First-principles data

1. In₂Ge₂Te₅ (space group #11): r2SCAN+rVV10 cell volume per atom 31.5 Å3/atom
2. MoMnCo₂ (space group #131): DFT (r2SCAN) volumetric mass density 8.96 g cm⁻³, energy relative to the most stable decomposition products 238 meV atom⁻¹, cohesion energy 4.45 eV per atom, total DOS at the Fermi energy 0.66 per eV per atom
3. La3Mn2N5 (space group Immm): r2SCAN with spin-orbit coupling in second variation orbital contribution μL to the moment of the most magnetic atom in r²SCAN -0.009 μB
4. c-boron nitride, compare: structure: DFT (PBEsol) GGA-PBEsol atomic volume 5.86 Å3/atom, PBEsol formation energy -1.348 eV per atom; vs measured: volume 5.91 Å³/atom (diffraction), formation enthalpy -266.1 kJ/mol (cubic (c-BN), 298 K)
5. CoGe2 (space group Fm-3m): DFT (r2SCAN) magnetic moment per atom 0.00 μ_B/atom
6. Co₃AuO₆ (space group #12): r2SCAN+U theoretical bandgap energy 1.01 eV
7. Sc₄MnRuIn₂ (space group #123), (112)-oriented surface: DFT (r2SCAN) E_surf 1.21 J/m2
8. LiNb₂VRh₄Sb₃Te (space group #111): DFT (r2SCAN) volumetric mass density 8.22 g cm⁻³, energy relative to the most stable decomposition products 62 meV atom⁻¹, cohesion energy 4.84 eV per atom, total DOS at the Fermi energy 0.14 per eV per atom
9. Sc₃MgPtP₅ (space group #160): r2SCAN+rVV10 cell volume per atom 18.4 Å3/atom
10. Mn2Cu (space group I4/mmm), (103) surface: DFT (r2SCAN) E_surf 1.98 J/m2
11. Ru₂CrSi (space group #225), double counting: fixed, bands: r2scan, kelvin: 600: r2SCAN+DMFT at 600 K with a fixed double counting, paramagnetic maximum persistent local moment μ_loc (one Cartesian component, paramagnetic DMFT) 2.29 μB, maximum DMFT instantaneous local moment √⟨m_z²⟩ 2.75 μB
12. V₂MnB₂ (space group #127): DFT (r2SCAN) E_f -0.69 eV per atom